Simulation summary

ordered Mg0.25Zn0.75O (No. 65), point defect Cd(Zn) (site 2 of 2), 1 out of 12 | GW (G₀W₀@r²SCAN) | computed largest energy gap near the Fermi level 3.008 eV | computed gap between the highest occupied and lowest unoccupied levels 3.008 eV [lab value: Mg0.25Zn0.75O (alloy, P63mc): band gap 3.83 eV (film, optical absorption)]
YSc2In3N6 (P4/mmm) | HISS | computed largest energy gap near the Fermi level 1.967 eV | computed gap between the highest occupied and lowest unoccupied levels 1.967 eV
BaSn2O3 (No. 29) | sX-LDA | computed largest energy gap near the Fermi level 1.661 eV | computed gap between the highest occupied and lowest unoccupied levels 1.661 eV
lisiguangite (CuPtBiS3), point defect Se(S) (next to 1 Cu and 2 Pt), 1 out of 24 | HSE12s (remark: doubtful: the cell isn't fully relaxed) | computed largest energy gap near the Fermi level 1.628 eV | computed gap between the highest occupied and lowest unoccupied levels 1.628 eV
TiP2O6F2 (P-3), Si substituting for P, 1 in 6 | HSE06+D3(BJ) (remark: doubtful) | computed largest energy gap near the Fermi level 3.977 eV | total spin moment ms of the cell 0.500 Bohr magnetons | maximum local spin moment 0.056 Bohr magnetons
ordered ZnS0.625Se0.375 (No. 25), neutral point defect Se(S) (site 3 of 3), supercell size: 32 atoms | r²SCAN | computed largest energy gap near the Fermi level 2.069 eV | computed gap between the highest occupied and lowest unoccupied levels 2.069 eV
A-type Y2O3 (No. 164), point defect H(O) (6-fold site), H doping level: 5.56% | r²SCAN | computed largest energy gap near the Fermi level 4.306 eV | computed gap between the highest occupied and lowest unoccupied levels 0.000 eV [lab value: undoped Y2O3 (Ia-3): band gap 5.6 eV (approximate)]
CaLaCuSe2Te (No. 63) | HSE06 | computed largest energy gap near the Fermi level 1.611 eV | computed gap between the highest occupied and lowest unoccupied levels 1.611 eV
BaTa2O6 (No. 12), point defect W(Ta), 1 out of 12 | HSE06 | computed largest energy gap near the Fermi level 3.136 eV | computed gap between the highest occupied and lowest unoccupied levels 2.054 eV | total spin moment ms of the cell 1 Bohr magnetons [lab value: undoped BaTa2O6 (orthorhombic): band gap 4.1 eV]
ordered CsSrP0.5As0.5 (No. 99), point defect Si(As), Si doping level: 25% | HSE06 | computed largest energy gap near the Fermi level 0.832 eV | computed gap between the highest occupied and lowest unoccupied levels 0.832 eV | total spin moment ms of the cell 1 Bohr magnetons
Ge5Si (P21) | HSE06 | computed largest energy gap near the Fermi level 1.112 eV | computed gap between the highest occupied and lowest unoccupied levels 1.112 eV
Sb2SeTe2 (No. 2), point defect Cl(Se) (6-fold site), 1 out of 6 | HSE06+D3(BJ) | computed largest energy gap near the Fermi level 0.284 eV | computed gap between the highest occupied and lowest unoccupied levels 0.000 eV [lab value: undoped Sb2SeTe2 (alloy, R-3m): band gap 0.42 eV (98 K, FTIR)]
ordered Sc0.25Al0.75N (No. 38), point defect As(N) (next to 4 Al), 1 out of 32 | DD-RSH-CAM | computed largest energy gap near the Fermi level 3.743 eV | computed gap between the highest occupied and lowest unoccupied levels 3.743 eV
high-pressure hexagonal Li2CO3, neutral point defect O(i), supercell size: 36 atoms | mBJ | computed largest energy gap near the Fermi level 6.308 eV | computed gap between the highest occupied and lowest unoccupied levels 6.308 eV [lab value: undoped Li2CO3 (C2/c): optical gap 7.5 eV (roughly, between 7.1 and 7.6 eV by the onset's assumed shape, at 295 K, by reflection electron energy loss spectroscopy)]
CaTiF5 (No. 15), point defect Cl(F) (site 1 of 3), 1 out of 20 | HISS (remark: doubtful) | computed largest energy gap near the Fermi level 4.750 eV
ordered Cd0.2Zn0.8S0.2Se0.8 (No. 119) | HSE06 | computed largest energy gap near the Fermi level 2.204 eV | computed gap between the highest occupied and lowest unoccupied levels 2.204 eV
B3 MgSe, point defect Te(Mg), 1 out of 27 | PBE0 | computed largest energy gap near the Fermi level 2.727 eV | computed gap between the highest occupied and lowest unoccupied levels 2.727 eV [lab value: undoped MgSe (zincblende, F-43m): band gap 4.0 eV]
ordered In0.75Al0.25As0.5Sb0.5 (No. 8) | HSE06 | computed largest energy gap near the Fermi level 0.345 eV | computed gap between the highest occupied and lowest unoccupied levels 0.345 eV
ordered PbSe0.75Te0.25 (No. 65) | M08-HX | computed largest energy gap near the Fermi level 3.051 eV | computed gap between the highest occupied and lowest unoccupied levels 3.051 eV
AlB2PAs2 (Imm2), neutral P-on-As antisite, 30-atom cell | PBE0 | computed largest energy gap near the Fermi level 2.016 eV | computed gap between the highest occupied and lowest unoccupied levels 2.016 eV
In2AlP3 (No. 4) | r²SCAN | computed largest energy gap near the Fermi level 1.775 eV | computed gap between the highest occupied and lowest unoccupied levels 1.775 eV
LiCoC4O4 (No. 215) | SCAN | computed largest energy gap near the Fermi level 4.501 eV | computed gap between the highest occupied and lowest unoccupied levels 4.501 eV
AgGaBr2I2 (No. 1), neutral point defect Ga(Br) (site 1 of 2), supercell size: 30 atoms | HSE06 | computed largest energy gap near the Fermi level 2.694 eV | computed gap between the highest occupied and lowest unoccupied levels 2.694 eV
orthorhombic perovskite KNbO3, point defect Re(Nb), 1 out of 6 | r²SCAN+D3(BJ)-ATM | computed largest energy gap near the Fermi level 1.506 eV | computed gap between the highest occupied and lowest unoccupied levels 0.000 eV